According to PET-MAD-S 1.6 (machine-learned potential), cubic Sr2TiSnO6 (space group Fm-3m) has an average volume per atom of 12.7 Å3/atom.
At the PET-OMAD-S (machine-learned potential) level, Y2ScAlN4 (space group P2/m) shows an average volume per atom of 12.1 Å3/atom.
According to SevenNet-l3i5 (machine-learned potential), Na2IrO3 (space group C2/m) (+0.75% uniaxial strain along [100]) has an average volume per atom of 11.8 Å3/atom.
According to PBE+D3(BJ), HfSSe (space group P3m1) (+1% biaxial strain in the (0001) plane) has an average volume per atom of 23.2 Å3/atom.
At the DFT-PBEsol level, trigonal Pt2GaAl2 (space group P3m1) shows an average volume per atom of 15.9 Å3/atom.
According to DFT-PBE, orthorhombic Mn3CuAu2Sn2 (space group Amm2) (-1% uniaxial strain along [100]) has an average volume per atom of 16.9 Å3/atom.
According to MACE-MPA-0 (machine-learned potential), tetragonal GaPO4 (space group I-4) has an average volume per atom of 16.0 Å3/atom. In experiments on GaPO4 (P3121), the volume is 12.74 Å³/atom (293 K, diffraction).
At the Stillinger-Weber (force field) level, rhombohedral Cd5S4Te (space group R3m) (-1.5% uniaxial strain along [0001]) shows an average volume per atom of 26.2 Å3/atom.